According to r2SCAN, orthorhombic MnAlSn (space group Pnma) (-0.8% biaxial strain in the (001) plane) has a theoretical band gap of 0.71 eV. At the PET-OMAD-S (machine-learned potential) level, In6NP2As3 (space group P3m1) (-2% biaxial strain in the (0001) plane) shows an E$_{strain}$ of 7.825 meV per atom and an average in-plane stress (tensile positive) of -2.570 GPa. According to r2SCAN, orthorhombic CoB (space group Pnma) (+1.5% shear strain between [001] and [010]) has a density of states within about 0.2 eV of the Fermi energy of 0.193 states/eV per atom, an E$_{strain}$ of 1.209 meV per atom and a shear stress of 3.403 GPa. According to rev-vdW-DF2, hexagonal ZrAuGe (space group P$\bar{6}$m2) has a cell volume per atom of 18.4 A^3/atom. According to r2SCAN, monoclinic ordered Sc$_{0.5}$In$_{0.5}$N (space group C2/m) has a theoretical smallest direct gap of 1.849 eV. According to N12, cubic Pt$_{7}$Cu (space group Fm$\bar{3}$m) has an E$_{f}$ of -0.08 eV per atom. At the HSE06 level, Fe8CoNi3 (space group C2/m) shows a density of states within about 0.4 eV of the Fermi energy of 0.334 states/eV per atom, a spin polarization around the Fermi energy of -34.23 % and a largest local magnetic moment (spin contribution) of 3.337 μB. According to r2SCAN+D3(BJ), triclinic Cu$_{3}$AgGe$_{2}$S$_{4}$Te$_{2}$ (space group P1) has a directionally averaged hole effective mass (harmonic mean) of 0.252 mₑ and an energy relative to the composition-weighted average of Ag$_{2}$GeS$_{2}$Te and Cu$_{2}$GeS$_{2}$Te in their Imm2 forms of 3.751 meV per atom. According to r2SCAN+SOC, BaPtP (space group P-6m2) has a cell volume per atom of 24.2 A^3/atom. At the HSE06 level, cubic Sc$_{2}$ZnAl (space group Fm$\bar{3}$m) shows a theoretical band gap of 0.00 eV. According to r2SCAN, CrB-type MoB (+3.6% biaxial strain in the (100) plane) has a cell volume per atom of 10.8 A^3/atom. As measured, unstrained MoB (I41/amd) has a volume of 10.23 Å³/atom (diffraction). According to LDA, cubic KTaO$_{3}$ (space group Pm$\bar{3}$m) (-1.2% uniaxial strain along [001]) has an average high-frequency dielectric constant of 5.486, a directionally averaged long-wavelength refractive index of 2.342 and a birefringence Δn (n$_{e}$ − n$_{o}$) of -0.009. In the lab, unstrained KTaO3 (Pm-3m) shows an electronic permittivity of 4.592. In the lab, unstrained KTaO3 (cubic perovskite, Pm-3m) shows a refractive index of 2.24 (single crystal, paraelectric phase). According to TPSS, tetragonal Mg$_{4}$Sb$_{2}$O (space group I4/mmm) (remark: doubtful: the gap is so narrow that the bands may be inverted) has a directionally averaged hole effective mass (harmonic mean) of 0.348 mₑ. At the r2SCAN level, Sc4Nb4Sn3Ge (space group I4mm) shows an E$_{f}$ of -0.54 eV per atom. According to CHGNet 0.3.0 (machine-learned potential), K2CoF2Br2 (space group C2/m) (+2% biaxial strain in the (001) plane, other dimensions held) has a frequency of the lowest Γ-point optical mode (negative values denote imaginary frequencies) of 42.92 cm⁻¹. At the GFN1-xTB (tight binding) level, trigonal BAl$_{3}$P$_{3}$As (space group P3m1) (remark: without LO-TO splitting) shows a highest optical phonon frequency at Γ of 640 cm⁻¹. At the TM level, trigonal Pb$_{2}$CdSSe$_{2}$ (space group P$\bar{3}$m1) shows a directionally averaged hole effective mass (harmonic mean) of 0.355 mₑ. According to PBEsol, orthorhombic Pt$_{2}$PdAl (space group Fmmm) has a cell volume per atom of 14.4 A^3/atom. According to PBEsol, rhombohedral VNbMoP$_{3}$ (space group R3) (+1.6% biaxial strain in the (0001) plane, other dimensions held) (remark: without LO-TO splitting) has a highest optical phonon frequency at Γ of 404 cm⁻¹. At the PET-MAD-S 1.6 (machine-learned potential) level, tetragonal Cs$_{4}$Na$_{4}$Po$_{3}$Te (space group I4mm) shows a cell volume per atom of 41.9 A^3/atom. According to PET-OMAD-S (machine-learned potential), AlB2-type HfB$_{2}$ (space group P6/mmm) (+2% uniaxial strain along [1-100]) (remark: without LO-TO splitting) has a highest optical phonon frequency at Γ of 756 cm⁻¹. According to LDA, rhombohedral Y$_{2}$NO (space group R$\bar{3}$m) has an E$_{f}$ of -2.82 eV per atom. At the rVV10 level, trigonal Pb$_{2}$ZnI$_{6}$ (space group P$\bar{3}$1m) (on the lattice of Pb2CdI6) shows a theoretical band gap of 1.69 eV. At the WC level, rhombohedral Nb$_{2}$AlC (space group R3m) (remark: doubtful: it includes the strain energy of another functional's geometry) shows an E$_{f}$ of -0.58 eV per atom. According to r2SCAN+SOC, rhombohedral Rb$_{3}$K$_{2}$AgSb$_{2}$ (space group R$\bar{3}$m) has a conduction-band effective mass of 0.20 mₑ. According to r2SCAN+rVV10, tetragonal TlInSeBr$_{6}$ (space group I$\bar{4}$) (remark: doubtful: it includes the strain energy of another functional's geometry) has an E$_{f}$ of -0.69 eV per atom. According to PBEsol, orthorhombic Mg$_{2}$PtAg (space group Pmmm) has a lattice constant a of 3.034 Å, a unit-cell edge length b of 3.365 Å, a c of 6.468 Å, a calculated density of 8.840 g cm⁻³ and an avg. NN distance r$_{NN}$ of 2.754 Å. At the Stillinger-Weber (force field) level, rhombohedral HgZn$_{2}$S$_{3}$ (space group R3m) (remark: without LO-TO splitting) shows a highest optical phonon frequency at Γ of 456 cm⁻¹. According to LDA, trigonal CrTiSi$_{3}$C$_{5}$ (space group P3m1) (+0.5% biaxial strain in the (0001) plane) has a cell volume per atom of 10.9 A^3/atom. According to SevenNet-l3i5 (machine-learned potential), rhombohedral CdTl$_{4}$Sb$_{4}$Se (space group R3m) (remark: without LO-TO splitting) has a highest optical phonon frequency at Γ of 150 cm⁻¹. At the LDA level, Cu3AsSe4 (space group I-42m) (+3% shear strain between [110] and [001]) shows a density of states within about 0.2 eV of the Fermi energy of 0.336 states/eV per atom, an E$_{strain}$ of 2.095 meV per atom and a shear stress of 1.051 GPa. According to r2SCAN, trigonal Pb$_{2}$CdSe$_{3}$ (space group P$\bar{3}$m1) has a theoretical band gap of 0.64 eV.